DFT results

## GdMn2 [F-43m]
PET-OMat-S (machine-learned potential) results
remark: not the ground state
mean atomic volume: 16.5 Å³ per atom

## C11b niobium disilicide, +1% biaxial strain parallel to (001)
GGA-PBE results
remark: without LO-TO splitting
ω_max(Γ): 336 cm-1

## Sr2OCl2 [Cmmm]
DFT-LDA results
mean atomic volume: 22.3 Å³ per atom

## Pt2SSe3 [Cm], +1.6% biaxial strain parallel to (100), zero out-of-plane strain
optB88-vdW results
remark: doubtful
electronic DOS in a window of about ±0.2 eV centered on the Fermi energy: 0.201 states/eV per atom

## BClN2Sn [I-4m2]
r²SCAN results
E_form: -0.33 eV/atom

## titanium dioxide [Fd-3m], +1.5% biaxial strain parallel to (001)
DFT-LDA results
strain energy E_s: 2.008 meV/atom
mean in-plane normal stress in the tension-positive convention: 0.943 GPa

## Mo3S4Se4Ta [P3m1], +2% biaxial strain parallel to (0001), zero out-of-plane strain
rev-vdW-DF2 results
average nearest-neighbor distance ⟨d_NN⟩: 2.509 Å
shortest Ta nearest-neighbour distance: 2.583 Å
first-shell Ta bond distance (max.): 2.585 Å

## zirconium titanate [Pmma], -3% biaxial strain parallel to (001)
HSE results
calculated band gap E_g: 3.88 eV
observed: unstrained ZrTiO4 (alloy, Pbcn): band gap 3.65 eV (diffuse reflectance at room temperature)

## Ge2MnS4, atomically thin sheet
rev-vdW-DF2 results
average nearest-neighbor distance ⟨d_NN⟩: 2.387 Å
distance between the outermost atomic planes: 10.51 Å
a: 3.452 Å
average nearest-neighbor distance at the 3-coordinate S site: 2.386 Å

## Al2Cu2Se3Te [C2], +0.8% uniaxial strain parallel to [100]
GGA-PBE results
m_e*: 0.11 m_0

## gallium phosphide [P63mc], fixed GaAs cell
WC results
remark: without LO-TO splitting
ω_max(Γ): 317 cm-1
observed: unstrained GaP (F-43m): highest zone-centre phonon 364.2 cm⁻¹ (far-infrared ellipsometry)

## Hg4SSe2Te [Pm]
Stillinger-Weber (force field) results
mean atomic volume: 28.6 Å³ per atom

## C2CrMo [P4/mmm]
PET-OMat-S (machine-learned potential) results
single-crystal elastic constant C44: 95.49 GPa

## As3B2In [P-3m1]
DFT-LDA results
E_form: 0.26 eV/atom

## Ni3Pd2RuSi3 [Amm2]
revPBE results
mean atomic volume: 12.9 Å³ per atom

## In3Pt2 [P-3m1]
MS2 results
remark: doubtful: the average over energy may be far from the value at the Fermi level itself, and can even change the other way
electronic DOS in a window of about ±0.2 eV centered on the Fermi energy: 0.222 states/eV per atom

## GaLuN3Y [Imm2]
PW91 results
calculated band gap E_g: 1.05 eV

## BST50 [Amm2]
MACE-MPA-0 (machine-learned potential) results
relative energy E_rel (reference: Pmm2 ordering): 3.846 meV/atom

## AlB4N5 [R3m], -2% biaxial strain parallel to (10-10)
GGA-PBE results
harmonic mean of the directional hole effective masses: 1.020 m_0

## wurtzite zinc oxide, shear strain of +3% between the [11-20] and [0001] directions
DFT-LDA results
strain energy E_s: 1.191 meV/atom
τ: 1.127 GPa

## BC2Tl2 [I4/mmm]
PET-MAD-S 1.6 (machine-learned potential) results
remark: without LO-TO splitting
ω_max(Γ): 1493 cm-1

## NaC [I41/acd]
GGA-PBE results
a: 6.781 Å
c: 12.63 Å
theoretical density: 1.601 g/cm3
average nearest-neighbor distance ⟨d_NN⟩: 1.939 Å
shortest C nearest-neighbour distance: 1.263 Å
first-shell C bond distance (max.): 1.263 Å
observed: a = 6.743, c = 12.674 Å (diffraction), density 1.6 g/cm³ (X-ray)

## AlN2Sc [R-3m]
SevenNet-0 (machine-learned potential) results
single-crystal elastic constant C44: 114.8 GPa

## rock-salt CaS [Fm-3m]
GGA-PBE results
theoretical density: 2.562 g/cm3
average nearest-neighbor distance ⟨d_NN⟩: 2.859 Å
a: 5.718 Å
average nearest-neighbor distance at the 6-coordinate Ca site: 2.859 Å
observed: density 2.61 g/cm³ (cubic, theoretical density), a = 5.69 Å (cubic)